DFT results

Compound; Symmetry; Case; Theory; Remark; HSE06 ionization potential of the most stable surface [eV]; EA (HSE06) [eV]; measured
O6Sm3Tm (1 1 1); Ia-3; -; HSE06, as a correction to r2SCAN; 4f levels left out; 6.70; 1.63; -
Cd2CuGaTe4 (1 1 0); I-42m; -; HSE06, as a correction to r2SCAN+rVV10; -; 5.42; 4.08; -
AsScTe (1 0 1); Pnma; -; HSE06, as a correction to r2SCAN+rVV10; -; 4.36; 3.81; -
Bi2O4Sr (1 0 0); C2/m; -; HSE06, as a correction to r2SCAN+rVV10; -; 5.23; 1.51; -
MgO3Zr (0001); R-3; -; HSE06, as a correction to r2SCAN+rVV10; about 1.3 eV more on a face of like energy; 6.74; 0.54; -
YIn3N4; Cm; (11-1) surface; HSE06, as a correction to r2SCAN+rVV10; from the mean of two faces 1.9 eV apart; 5.15; 3.81; -
Ge3N4 (0001); P31c; -; HSE06, as a correction to r2SCAN+rVV10; about 0.3 eV less on a face of like energy; 7.51; 3.65; -
Li6Nb2O7 (2 0 1); C2/c; -; HSE06, as a correction to r2SCAN; about 0.7 eV more on a face of like energy; 3.05; 1.83; -
Ba3O4Zn (0001); R-3c; -; HSE06, as a correction to r2SCAN+rVV10; -; 3.58; 0.11; -
BaGa2GeS6 (2 1 -3); P1; -; HSE06, as a correction to r2SCAN+rVV10; "from the mean of two faces 0.4 eV apart; a learned potential puts a cut that couldn't be used 0.18 J/m² lower"; 7.01; 3.33; -
AgHg2InS4; Cm; (11-1) surface; HSE06, as a correction to r2SCAN+rVV10; -; 5.89; 5.15; -
GaInTe4Zn (1 0 0); I-4; -; HSE06, as a correction to r2SCAN+rVV10; about 0.3 eV less on a face of like energy; 5.91; 4.15; -
Cu2MgS3SeSi (0 0 1); Cm; -; HSE06, as a correction to r2SCAN+rVV10; -; 5.55; 2.82; -
PbGeS2; Pmc21; (110) surface; HSE06, as a correction to r2SCAN+rVV10; -; 4.99; 3.48; -
wurtzite GaN (10-10); P63mc; -; HSE06, as a correction to r2SCAN+rVV10; -; 6.39; 3.15; "electron affinity 4.06 eV ((10-10) face, scanning tunnelling spectroscopy in vacuum); GaN (P63mc): ionisation energy 7.5 eV (p-type; sum of electron affinity and band gap)"
CdHg2SeTe2 (1 0 0); Cmc21; -; HSE06, as a correction to r2SCAN+rVV10; -; 5.42; 4.85; -
ordered Hg0.2Cd0.8S (11-20); R3m; -; HSE06, as a correction to r2SCAN+rVV10; -; 6.29; 4.70; -